DFT results

- Rb2SnCd2Te4 (space group C2/m): r²SCAN (remark: doubtful) m_h* (harmonic average over directions) 0.719 mₑ
- MgCl2 (space group P42/mnm): HSE06 volume per atom 22.0 Å^3/atom; vs expt.: MgCl2 (P-3m1): volume 22.68 Å³/atom (diffraction)
- trigonal Tl2ZrF6 (space group P-3m1, trigonal): TPSSh theoretical direct band gap 5.967 eV
- tetragonal V2Sn (space group I4/mmm, tetragonal): PET-OMAD-S (machine-learned potential) bulk modulus B_0 151 GPa